Computed values

DFT (r2SCAN) run on TiV3C4 (space group Pmm2) finished: density = 4.405 g/cm3, ⟨d_NN⟩ = 1.943 Å, a-axis length = 3.211 Å, length of lattice vector b = 6.433 Å, lattice parameter c = 4.540 Å, mean nearest-neighbour (NN) distance of vanadium for a coordination number of 4 = 1.944 Å
M08-HX run on tetragonal ordered In₀.₂₅Al₀.₇₅As (space group I4̄2m), on the lattice of InAl3P4 finished: theoretical band gap = 3.93 eV
TM run on rhombohedral Hf₂NSe (space group R3m) finished: ΔH_f = -1.44 eV atom⁻¹
DFT (PBEsol) run on monoclinic IrSnS (space group P2₁/c) (remark: doubtful) finished: total (electronic + ionic) dielectric constant = 28.0
DD-RSH-CAM run on monoclinic Ag₄HfTe₃S (space group Cm) finished: theoretical lowest direct bandgap = 2.645 eV
DFT (LDA) run on hexagonal TaPdCu (space group P6̄m2) finished: ΔH_f = -0.20 eV atom⁻¹
optB86b-vdW run on trigonal HfPbS₃Te (space group P3m1), on the lattice of HfSnS3Te finished: theoretical band gap = 0.00 eV
DFT (PBEsol) run on orthorhombic TiCuZnIn (space group Pmmm) finished: lowest optical-branch frequency at the BZ center (negative for an imaginary mode) = 79.49 cm⁻¹
r2SCAN+rVV10 run on rhombohedral ScSnSbTe₄ (space group R3m), +2% uniaxial strain along [0001] finished: lowest optical-branch frequency at the BZ center (negative for an imaginary mode) = 32.43 cm⁻¹
DFT (r2SCAN) run on orthorhombic bismuth oxysulfide (space group Pnnm) finished: a-axis length = 3.921 Å, length of lattice vector b = 11.96 Å, lattice parameter c = 3.849 Å, density = 8.865 g/cm3, ⟨d_NN⟩ = 2.368 Å; vs lab value: a = 3.874 Å (X-ray diffraction, on the paper's own axes)
DFT (r2SCAN) run on cubic ZrCoNi₄ (space group F4̄3m), at 2.5 GPa finished: volume = 12.2 Å³ per atom
HISS run on tetragonal ordered Ba₀.₅Ca₀.₅Te (space group P4/mmm) finished: volume = 38.7 Å³ per atom
PET-OMAD-S (machine-learned potential) run on cubic Hf₃NbC₄ (space group Pm3̄m) finished: longitudinal sound velocity v_l (polycrystalline) = 6.292 km/s, aggregate shear-wave velocity V_S = 3.735 km/s, Debye temperature from elastic constants = 539.6 K
DFT (r2SCAN) run on cubic TiVCr₄ (space group F4̄3m) finished: density = 6.649 g/cm3, ⟨d_NN⟩ = 2.519 Å, a-axis length = 6.742 Å, avg. NN distance at the V site (16 neighbors) = 2.826 Å
DFT (PBEsol) run on rhombohedral AgMg₂Ga (space group R3m) finished: average Fermi velocity = 8.517 10⁵ m/s, Voigt–Reuss–Hill shear modulus = 24.07 GPa, Young's modulus (Voigt–Reuss–Hill average) = 63.43 GPa, elastic stiffness coefficient c11 = 80.53 GPa, elastic stiffness coefficient c12 = 48.25 GPa, elastic stiffness coefficient c13 = 34.45 GPa
DFT (PBEsol) run on rhombohedral BaIr₂Cu (space group R3m), -1.2% biaxial strain in the (0001) plane finished: volume = 21.7 Å³ per atom
PET-OMAD-S (machine-learned potential) run on Sr4MgTe5 (space group R-3m) (remark: without LO-TO splitting) finished: top zone-centre optical mode = 217 cm⁻¹
DFT (r2SCAN) run on trigonal Ga₅AlP₄As₂ (space group P3m1), +2% uniaxial strain along [11-20] finished: lowest optical-branch frequency at the BZ center (negative for an imaginary mode) = 44.57 cm⁻¹
DFT (LDA) run on trigonal Pd₂Tl₃ (space group P3̄m1) finished: DOS within ~0.2 eV of E_F = 0.278 states/eV per atom
DFT (PBEsol) run on rhombohedral YZnAsO (space group R3̄m) (remark: without LO-TO splitting) finished: top zone-centre optical mode = 453 cm⁻¹
MS2 run on tetragonal ScRh₂NiB (space group P4/mmm) finished: DOS within ~0.2 eV of E_F = 0.067 states/eV per atom
PBEsol+D3 run on CsRb2As (space group Fm-3m) finished: volume = 36.5 Å³ per atom
DFT (r2SCAN) run on tetragonal Cu₂Sn (space group P4/nmm) finished: ΔH_f = 0.04 eV atom⁻¹
rVV10 run on trigonal Ge₂NiF₆ (space group P3̄) finished: orientationally averaged effective hole mass (harmonic average) = 4.055 mₑ, maximum spin magnetic moment on a single atom = 1.696 μ_B
hybrid DFT (HSE06) run on BaCaBiTaO6 (space group R3) finished: volume = 15.0 Å³ per atom
hybrid DFT (HSE06) run on K2LiScI2Br4 (space group I4/m) (remark: doubtful: it includes the strain energy of another functional's geometry) finished: ΔH_mix relative to K₂LiScBr₆ (I4/m) and K₂LiScI₆ (I4/m) = 0.620 meV per atom
DFT (r2SCAN) run on hexagonal BaPt₃Ag₂ (space group P6/mmm) finished: volume = 20.2 Å³ per atom
DFT (PBEsol) run on orthorhombic aluminium vanadate (space group Cmcm) (remark: doubtful) finished: effective mass of electrons = 2.27 mₑ
DFT (PBEsol) run on orthorhombic TiNb₂Co (space group Imm2) finished: bulk elastic modulus = 173 GPa
SevenNet-l3i5 (machine-learned potential) run on Na4AuIBrCl (space group P2/m) finished: volume = 28.3 Å³ per atom
rVV10 run on monoclinic PNO₂F₆ (space group C2/m), at 1 GPa (remark: without LO-TO splitting) finished: top zone-centre optical mode = 2308 cm⁻¹
HSE06+D3(BJ) run on trigonal Ag₂ThBr₆ (space group P3̄1m) finished: theoretical band gap = 4.03 eV